HSE06@PBE gives a (1 1 0)-oriented surface of zinc blende SiC (12.3 Å film, hydrogen-capped) a calculated smallest direct gap of 2.769 eV. Experimentally, bulk SiC (cubic, F-43m) has a smallest direct gap of 6.0 eV (300 K).

PBE0@PBE predicts that a thin film exposing the (110) face of InSb (about 11 Å thick, with P for the outermost Sb) has a calculated smallest direct gap of 1.444 eV.

DFT-LDA predicts that a (1 1 0)-oriented surface of zinc blende CdS (F$\bar{4}$3m) (18.8 Å film) has a calculated smallest direct gap of 1.135 eV. Experimentally, bulk CdS (sphalerite, F-43m) has a band gap of 2.4 eV.

HSE06@PBE predicts that a (11$\bar{2}$0)-oriented surface of Mg$_3$STe$_2$ (P3m1) (6.5 Å film) has a calculated smallest direct gap of 3.189 eV.

HSE06@PBE gives CaWO$_4$ (I4$_1$/a) a calculated smallest direct gap of 5.838 eV.

HSE06@PBE predicts that r-BN (R3m) has a calculated smallest direct gap of 6.125 eV. As measured, BN (hexagonal (layered), P63/mmc) has a smallest direct gap of 6.42 eV (film, 300 K, photocurrent excitation spectroscopy).

revPBE predicts that a (11$\bar{2}$0)-oriented surface of TiSiC$_2$ (P3m1) (8.0 Å film) has a calculated smallest direct gap of 0.876 eV.

HSE06@PBE gives layered hexagonal AlN a calculated smallest direct gap of 4.469 eV. Measurements on AlN (F-43m) find a smallest direct gap of 5.93 eV (film, spectroscopic ellipsometry).